Calculated properties

PBEsol run on RuPt2Al4 (R-3m) finished: volume = 15 Å³ per atom
LDA run on N (P-1) finished: lowest optical phonon at the zone centre (negative if imaginary) = 74.40 cm⁻¹
PBEsol run on MgCdZn3Te5 (R3m) finished: volume = 30 Å³ per atom
HSE06 run on AlBF4 (I-42m) finished: calculated smallest direct gap = 5.061 eV
PBEsol run on TiNbN2 (Pmm2) finished: density of states within about 0.2 eV of the Fermi level = 0.599 states/eV per atom, mean Fermi velocity = 2.892 10⁵ m/s, shear modulus (Hill average) = 186.9 GPa, Young's modulus (Hill average) = 464.7 GPa, Drude plasma energy (mean over directions) = 3.955 eV, resistivity times mean free path, ρλ (mean over directions) = 10.76 10⁻¹⁶ Ω m²; vs measured: Ti0.5Nb0.5N (alloy, Fm-3m): plasma energy = 8.67 eV (film, ellipsometry)
MACE-MPA-0 (machine-learned potential) run on beta-PbO2 (P42/mnm), +1.5% uniaxial strain along [100], other dimensions held finished: energy relative to the unstrained cell = 1.195 meV/atom, uniaxial stress, positive in tension = 1.692 GPa
r2SCAN run on SrFeCoSi2 (I-4m2), +2.25% biaxial strain parallel to (001) finished: strain normal to the (001) plane = -2.005 %
r2SCAN run on CsRbV2N4 (F-43m), uniaxially strained by +1% along [110] (remark: without LO-TO splitting) finished: highest zone-center phonon = 1055 cm⁻¹
r²SCAN+rVV10 run on SrPb5Te6 (C2/m) finished: volume = 35 Å³ per atom
rVV10 run on In2Ga2S3Se (P3m1) (remark: without LO-TO splitting) finished: highest zone-center phonon = 309 cm⁻¹
MS-B86bl run on CSi3 (Pmmn) finished: volume = 15 Å³ per atom
PBEsol run on Lu2PdAg (P4/mmm), on the lattice of Y2PdAg (remark: without LO-TO splitting) finished: highest zone-center phonon = 116 cm⁻¹